Calculated properties

CaSn₂S₄ [Ama2], Bi(Sn) center (4-fold site), doped with 25% bismuth; hybrid DFT (HSE06); computed widest band gap in the vicinity of the Fermi level 0.686 eV; computed gap between the highest occupied and lowest unoccupied levels 0.000 eV
Ga3Al2PAs4 [P1]; hybrid DFT (HSE06); computed widest band gap in the vicinity of the Fermi level 2.045 eV; computed gap between the highest occupied and lowest unoccupied levels 2.045 eV
Sc₂MoO₆ [P4₂/mnm], Sc(Mo)⁰ center, supercell of 36 atoms; hybrid DFT (HSE06); computed widest band gap in the vicinity of the Fermi level 1.842 eV; computed gap between the highest occupied and lowest unoccupied levels 0.139 eV; total spin moment ms of the cell 3 Bohr magnetons; largest local magnetic moment (spin contribution) 0.651 Bohr magnetons
3R beta-CuCNS [R3m], Ge(C) center, substitution level 1/13; hybrid DFT (HSE06); computed widest band gap in the vicinity of the Fermi level 1.683 eV; computed gap between the highest occupied and lowest unoccupied levels 1.430 eV [experiment: CuCNS (β, R3m): optical gap 3.6 eV (p-type, absorption edge at 345 nm, diffuse reflectance)]
NaHgBiF₆ [P3], V(F)⁰ center (next to 2 Bi, 8 F, 1 Hg and 1 Na), supercell of 27 atoms; DFT (LDA); computed widest band gap in the vicinity of the Fermi level 1.926 eV; computed gap between the highest occupied and lowest unoccupied levels 0.145 eV
stibnite Sb2S3 [Pnma]; vdW-DF3-opt1; computed widest band gap in the vicinity of the Fermi level 1.253 eV; computed gap between the highest occupied and lowest unoccupied levels 1.253 eV [experiment: band gap 1.68 eV]
ordered Ge₀.₇₅Si₀.₂₅ [C2], As(Si) center (next to 3 Ge and 1 Si), substitution level 1/6; hybrid DFT (HSE06); computed widest band gap in the vicinity of the Fermi level 0.908 eV; computed gap between the highest occupied and lowest unoccupied levels 0.000 eV
BaAl₄S₇ [Pmn2₁], P(S) center (site 3 of 4), substitution level 1/14; DD-RSH-CAM; computed widest band gap in the vicinity of the Fermi level 2.616 eV; computed gap between the highest occupied and lowest unoccupied levels 2.616 eV; total spin moment ms of the cell 1 Bohr magnetons; largest local magnetic moment (spin contribution) 0.351 Bohr magnetons
HgZn5Se3Te3 [Cm], neutral Se-on-Te antisite (site 2 of 3), 36-atom cell; DD-RSH-CAM; computed widest band gap in the vicinity of the Fermi level 1.762 eV; computed gap between the highest occupied and lowest unoccupied levels 1.762 eV
Sr₂SnO₄ [P4₂/ncm], As(O) center (site 3 of 3), substitution level 1/16; DFT (r2SCAN); computed widest band gap in the vicinity of the Fermi level 2.150 eV; computed gap between the highest occupied and lowest unoccupied levels 0.000 eV [experiment: undoped Sr2SnO4 (Cmce): optical gap 4.6 eV (roughly, at an unstated temperature, by optical absorption)]
KP₂BiSe₆ [P2₁]; BEEF-vdW; computed widest band gap in the vicinity of the Fermi level 1.963 eV; computed gap between the highest occupied and lowest unoccupied levels 1.963 eV
hexagonal GaP, Br(P) center, substitution level 1/18; hybrid DFT (HSE06); computed widest band gap in the vicinity of the Fermi level 1.685 eV; computed gap between the highest occupied and lowest unoccupied levels 0.000 eV [experiment: GaP (P63mc): band gap 2.19 eV (nanostructure, film, 10 K, photoluminescence excitation)]
thortveitite-type In2Ge2O7 [C2/m], Cr substituting for Ge, 1 in 8; B1WC (remark: doubtful); computed widest band gap in the vicinity of the Fermi level 2.347 eV [experiment: undoped In2Ge2O7 (C2/m): band gap 4.43 eV]
TaNO [C2/m]; DFT-PBEsol; computed widest band gap in the vicinity of the Fermi level 2.222 eV; computed gap between the highest occupied and lowest unoccupied levels 2.222 eV [experiment: optical gap 2.15 eV (roughly, at an unstated temperature)]
β-MgMoO4 [C2/m], Cr substituting for Mg (site 1 of 2), 1 in 4; hybrid DFT (HSE06) (remark: doubtful); computed widest band gap in the vicinity of the Fermi level 1.956 eV [experiment: undoped MgMoO4 (C2/m): band gap 4.97 eV (single crystal, optical absorption edge)]
CsNaSb [I4/mmm]; hybrid DFT (HSE06) (remark: doubtful); computed widest band gap in the vicinity of the Fermi level 0.443 eV; computed gap between the highest occupied and lowest unoccupied levels 0.443 eV
K₂TlInO₄ [P2/m], Zn(In) center, substitution level 1/4; hybrid DFT (HSE06); computed widest band gap in the vicinity of the Fermi level 1.885 eV; computed gap between the highest occupied and lowest unoccupied levels 0.477 eV; total spin moment ms of the cell 1 Bohr magnetons; largest local magnetic moment (spin contribution) 0.259 Bohr magnetons
ordered Mg₀.₂Hg₀.₄Zn₀.₄Se [I4̄m2], Be(Mg) center, substitution level 1/5; DD-PBE0; computed widest band gap in the vicinity of the Fermi level 1.282 eV; computed gap between the highest occupied and lowest unoccupied levels 1.282 eV
NaZnSeH [R3̄m], Cd(Zn) center, substitution level 1/8; SCAN0; computed widest band gap in the vicinity of the Fermi level 4.222 eV; computed gap between the highest occupied and lowest unoccupied levels 4.222 eV
CaY₂O₄ [Cmcm], Bi(Y) center, substitution level 1/8; DD-r2SCANH; computed widest band gap in the vicinity of the Fermi level 4.762 eV; computed gap between the highest occupied and lowest unoccupied levels 4.762 eV
ordered Mg₀.₃₇₅Hg₀.₁₂₅Zn₀.₅Te [P3m1], Cu(Zn) center (site 1 of 4), substitution level 1/12; DD-RSH-CAM (remark: doubtful: the run may have ended in a false, metastable or unconverged electronic or spin state); computed widest band gap in the vicinity of the Fermi level 1.527 eV; computed gap between the highest occupied and lowest unoccupied levels 0.000 eV; total spin moment ms of the cell 0.000 Bohr magnetons; largest local magnetic moment (spin contribution) 0.041 Bohr magnetons
M'-type GdTaO₄, Ti(Gd) center, substitution level 1/4; hybrid DFT (HSE06) (remark: doubtful); computed widest band gap in the vicinity of the Fermi level 2.859 eV
pyrite PtN₂, Ge(N) center, substitution level 1/16; optB86b-vdW (remark: doubtful); computed widest band gap in the vicinity of the Fermi level 0.436 eV
Pb₃O₄ [Pbam], Li(Pb) center (site 1 of 2), substitution level 1/12; vdW-DF3-opt1; computed widest band gap in the vicinity of the Fermi level 0.553 eV; computed gap between the highest occupied and lowest unoccupied levels 0.000 eV [experiment: undoped Pb3O4 (red lead, P42/mbc): band gap 2.14 eV]